* triclinic C8H10ClN3O (P-1), under 0.5 GPa: HSE06+D3(BJ) calculated band-gap energy 3.71 eV
* tetragonal CaCoFeGe2 (calcium cobalt iron germanide) (I-4m2): GGA-PBEsol calculated band-gap energy 0.00 eV
* tetragonal Rb2AgHoF6 (rubidium silver holmium fluoride) (I4/m): CAM-B3LYP calculated band-gap energy 7.98 eV
* rhombohedral MnInF6 (manganese indium fluoride) (R-3m): HISS (remark: doubtful) calculated band-gap energy 0.62 eV
* orthorhombic SrAgAs (strontium silver arsenide) (Immm): r²SCAN calculated band-gap energy 0.00 eV
* Bi2S2Se (R-3m): CAM-B3LYP calculated band-gap energy 3.99 eV
* tetragonal La5Ag4Zn intermetallic (P4/mmm): r²SCAN calculated band-gap energy 0.00 eV
* tetragonal ScAg5As (scandium silver arsenide) (P4/mmm), biaxial ε_∥ = +2%, (001) plane: LDA calculated band-gap energy 0.00 eV
* tetragonal LiZrPt2 intermetallic (P4/mmm): HSE06 calculated band-gap energy 0.00 eV
* C6H10Cl4N4Ni (P-1): RS-DDH calculated band-gap energy 5.38 eV
* Tl3MnCl5 (I4/mcm): HSE06 calculated band-gap energy 4.14 eV
* C6H9N3S2 (P21), +1.2% biaxial strain in the (001) plane: HSE06+D3(BJ) calculated band-gap energy 2.91 eV
* In2GaAlP4 (R3m), on the lattice of In2GaAlAs4: HSE03 calculated band-gap energy 1.03 eV [measured: unstrained Al0.25Ga0.25In0.5P (alloy, F-43m): band gap 2.25 eV (disordered alloy, at direct-indirect crossover composition)]
* PNO2F6 (C2/m), +1% biaxial strain in the (001) plane: HSE06+D3 calculated band-gap energy 5.71 eV
* rhombohedral Ni2Cu4Al intermetallic (R3m), biaxial ε_∥ = -0.8%, (0001) plane: HSE06 calculated band-gap energy 0.00 eV
* Ba3Au2Zn2P4 (P-3m1), at 2 GPa: r²SCAN calculated band-gap energy 0.00 eV
* monoclinic AlGaNb2O8 (aluminum gallium niobium oxide) (Cm), [001] axis strained uniaxially by +1%: HSE06 calculated band-gap energy 5.02 eV
* MgHgS2 (P3m1), at 2 GPa: HSE06@PBE calculated band-gap energy 1.81 eV
* orthorhombic LaOsAl4 intermetallic (Pmma), biaxial ε_∥ = +2.4%, (010) plane: HSE06 calculated band-gap energy 0.00 eV
* triclinic Cd2HgSnTe4 (cadmium mercury tin telluride) (P1): HSE06 calculated band-gap energy 0.90 eV
* triclinic CH8N4O4Te (P-1), biaxial ε_∥ = +1%, (100) plane: RS-DDH calculated band-gap energy 6.11 eV
* Hg2Cd2S3Se (P4/mmm), on the lattice of Pb2Cd2S3Se: GGA-PBEsol calculated band-gap energy 0.00 eV
* orthorhombic FePd6Ni2 intermetallic (Fmmm), biaxial ε_∥ = +1.2%, (001) plane: BEEF-vdW calculated band-gap energy 0.00 eV
* CS14 (R-3m): M06-2X calculated band-gap energy 5.96 eV
* orthorhombic CO2 (carbon dioxide) (Pnma), under 3 GPa: r²SCAN+D3(BJ) calculated band-gap energy 7.54 eV
* NiAu7 (I4/mmm): HSE06 calculated band-gap energy 0.00 eV
* W4AuGeC2 (P-6m2): HSE06 calculated band-gap energy 0.00 eV
* orthorhombic Ge2Si3C7 (Amm2), under 2 GPa: HSE06 calculated band-gap energy 0.00 eV
* hexagonal GeI2 (germanium(II) iodide) (P6_3mc), lattice parameters set to GeAt2 values: HSE06 calculated band-gap energy 2.63 eV [measured: unstrained GeI2 (P-3m1): band gap 2.59 eV (optical measurement)]
* trigonal NbZrSe2Te2 (P-3m1), lattice parameters set to ZrTiSe2Te2 values: HSE06 calculated band-gap energy 0.00 eV
* monoclinic SbAlCl6 (C2/m), (010)-plane biaxial strain: +1%, cell clamped out of plane: GW (G0W0 from r²SCAN) calculated band-gap energy 6.15 eV
* tetragonal K2TeO2F4 (I4/m), lattice parameters set to Rb2TeO2F4 values: DD-r²SCANH calculated band-gap energy 8.74 eV